compound	space group	system	functional	remark	result	lab value
InAl3As4	Amm2	-	GW (G₀W₀@PBE)	-	calculated band-gap energy 1.76 eV	-
TiPtSi	#216	-	DFT (PBE)	-	mean clamped-ion dielectric constant 17.91; directionally averaged long-wavelength refractive index 4.231; extraordinary minus ordinary refractive index 0.000	-
SrTiO3	Amm2	-	DFT (PBE)	-	frequency of the lowest Γ-point optical mode (negative values denote imaginary frequencies) -47.36 cm-1; mean clamped-ion dielectric constant 5.918; directionally averaged long-wavelength refractive index 2.433	SrTiO3 (Pm-3m): electronic permittivity 5.8 (powder, infrared reflectivity fit), refractive index 2.3853 (at 640 nm)
α-Ga2O3	R-3c	-	DFT (PBEsol)	-	static ε<sub>r</sub> 15.0	Ga2O3 (alpha, corundum, R-3c): static permittivity 12.14 (film, in the basal plane, 300 K, infrared ellipsometry with LST relation)
Zn2HgS2Se	Cm	-	DFT (r2SCAN)	without LO-TO splitting	highest Γ-point phonon frequency 322 cm-1	-
NbMoS<sub>4</sub>	#164	+1.6% biaxial strain in the (0001) plane	PBE+D3(BJ)	-	volume 18.4 Å³ per atom	-
HgZnS<sub>2</sub>	#160	+1% biaxial strain in the (0001) plane	HSE06@PBE	-	calculated smallest valence-to-conduction band gap at the same k-point 1.272 eV	-
CsKF2	R-3m	-	PW91	-	CBM effective mass 0.47 m_0	-
rock-salt NbC	Fm-3m	+0.8% biaxial strain in the (001) plane	MEAM (force field)	-	volume 12.0 Å³ per atom	unstrained NbC (Fm-3m): volume 11.16 Å³/atom (diffraction)
Mo<sub>2</sub>TeS<sub>3</sub>	#8	+3% uniaxial strain along [001], other dimensions held	CHGNet 0.3.0+D3(BJ) (machine-learned potential)	-	energy relative to the unstrained structure 7.057 meV per atom; uniaxial tensile stress (negative in compression) 4.066 GPa	-
Li<sub>2</sub>GaAlO<sub>4</sub>	#12	-	GLLB-SC	-	CBM effective mass 0.52 m_0	-
lanthanum scandate	#156	at 2 GPa	DFT (PBE)	-	CBM effective mass 1.06 m_0	-
Ca<sub>2</sub>ZrTiO<sub>6</sub>	#25	-	DFT (PBE)	-	calculated smallest valence-to-conduction band gap at the same k-point 3.216 eV	-
TaW<sub>2</sub>Co<sub>2</sub>	#139	-	PBE+SOC	-	N(E) within ~0.2 eV of E<sub>F</sub> 1.128 states/eV per atom	-
Mg<sub>2</sub>Cu	#180	-2% uniaxial strain along [1-100]	EAM (force field)	doubtful: it relaxed to a cell whose proportions differ from the given one's by over 8%	volume 19.5 Å³ per atom	unstrained Mg2Cu (Fddd): volume 18.22 Å³/atom (diffraction)
InAlSe<sub>3</sub>	#167	-	mBJ	-	calculated smallest valence-to-conduction band gap at the same k-point 0.715 eV	-
Al2SeS	Pmn21	+1% uniaxial strain along [001]	DFT (PBE)	-	static ε<sub>r</sub> 9.3	-
TeP<sub>2</sub>	#194	on the lattice of WP2	DFT (PBE)	-	N(E) within ~0.2 eV of E<sub>F</sub> 0.463 states/eV per atom	-
aluminum nitride	#225	-4.5% biaxial strain in the (110) plane	RPBE	-	calculated smallest valence-to-conduction band gap at the same k-point 6.154 eV	AlN (F-43m): smallest direct gap 5.93 eV (film, spectroscopic ellipsometry)
In<sub>3</sub>NSb<sub>2</sub>	#71	on the lattice of In3NAs2	DFT (PBE)	-	mean nearest-neighbour distance 2.564 angstrom; mean distance d<sub>avg</sub> of the 6 nearest atoms from the Sb site 2.936 angstrom	-
CdZn<sub>2</sub>O<sub>3</sub>	#8	-	PET-OMat-S (machine-learned potential)	-	volume 13.8 Å³ per atom	-
VMoS<sub>2</sub>Se<sub>2</sub>	#156	-0.75% biaxial strain in the (0001) plane	PBE+D3(BJ)	-	magnetic moment per atom 0.13 μB/atom	-
HfZrGe<sub>2</sub>O<sub>8</sub>	#82	+2% biaxial strain in the (001) plane, other dimensions held	DFT (PBE)	-	average of the two in-plane principal stresses (tension taken as positive) 9.975 GPa	-
NaLiNb<sub>2</sub>O<sub>6</sub>	#146	-	DFT (PBE)	-	direction-averaged hole mass m<sub>h</sub> (harmonic mean) 2.899 m_0	-